DFT results

Task: estimate the PBEsol result for the TiTaZnC (11-20) surface (space group R3m) (thickness t = 6.1 Å).
Answer: calculated bandgap 0.00 eV

Q: What does HISS give for scheelite-type CaMoO4 (space group I41/a)?
A: The calculated bandgap is 5.79 eV.
Experimentally, CaMoO4 (I41/a) has a band gap of 3.87 eV (powder, optical band gap).

Q: What does r²SCAN+D3(BJ) give for an atomically thin sheet of 1T-TiSSe (3 ML)?
A: The calculated bandgap is 0.00 eV.

Task: estimate the N12-SX result for the In2AlAs3 (110) surface (space group Cmc21) (thickness t = 12.4 Å).
Answer: calculated bandgap 1.86 eV

Q: What does HSE06 give for Y3ScAl4 (space group P4/mmm)?
A: The calculated bandgap is 0.00 eV.

Q: What does r²SCAN+D3(BJ)-ATM give for the (110) surface of Sc2PdAg (space group P4/mmm) (14.1 Å film)?
A: The calculated bandgap is 0.00 eV.

Task: estimate the TM result for Sc3Zn4Al2 (space group C2/m).
Answer: calculated bandgap 0.00 eV

Task: estimate the DD-r²SCANH result for LuBiO4 (space group I41/a).
Answer: calculated bandgap 2.90 eV

Q: What does r2SCAN give for the RbCu2I3 (001) surface (space group Pnma) (thickness t = 16.6 Å)?
A: The calculated bandgap is 2.56 eV.

Q: What does HISS give for the (100) surface of K3OBr (space group P4/mbm) (10.9 Å film)?
A: The calculated bandgap is 2.04 eV.

Task: estimate the HSE06 result for Pd4Au4Bi (space group I4/mmm).
Answer: calculated bandgap 0.00 eV

Q: What does HSE06 give for the Fe3Pt2Ni (110) surface (space group P4/mmm) (thickness t = 7.5 Å)?
A: The calculated bandgap is 0.00 eV.

Task: estimate the LDA result for CrAl12 (space group Im-3).
Answer: calculated bandgap 0.00 eV

Q: What does HSE06+D3(BJ) give for ordered Zr0.5Ti0.5Te0.5SeS0.5 (space group P2/m)?
A: The calculated bandgap is 0.00 eV.

Task: estimate the PBEsol result for RhNi3Ag2 (space group P1).
Answer: calculated bandgap 0.00 eV

Q: What does LDA give for distrontium iridium tetroxide (space group I4/mmm)?
A: The calculated bandgap is 0.00 eV.
When Sr2IrO4 (layered perovskite, K2NiF4 type, I41/acd) is measured, the band gap is 0.7 eV (77 K, scanning tunnelling spectroscopy).